pseudobrookite-type MgTi2O5 was studied in r2SCAN, quasi-harmonic to first order, where its coefficient of linear thermal expansion parallel to c at 300 K from DFT with the r2SCAN functional equals 11.0 ppm/K. When it is measured, the linear thermal expansion coefficient is 15.64 10⁻⁶/K (pseudobrookite, along c, 298 to 873 K, in situ neutron powder diffraction). Within r2SCAN, quasi-harmonic to first order, CaMn2P2 [No. 164] is found to have a coefficient of linear thermal expansion parallel to c at 300 K from DFT with the r2SCAN functional of 14.3 ppm/K. Within r2SCAN+D4, quasi-harmonic to first order, Ga2SiS2 [No. 164] is found to have a coefficient of linear thermal expansion parallel to c at 300 K from DFT with the r2SCAN functional of 11.0 ppm/K. Within r2SCAN, quasi-harmonic to first order, NbCuSi [P4/nmm] is found to have a coefficient of linear thermal expansion parallel to c at 300 K from DFT with the r2SCAN functional of 9.7 ppm/K.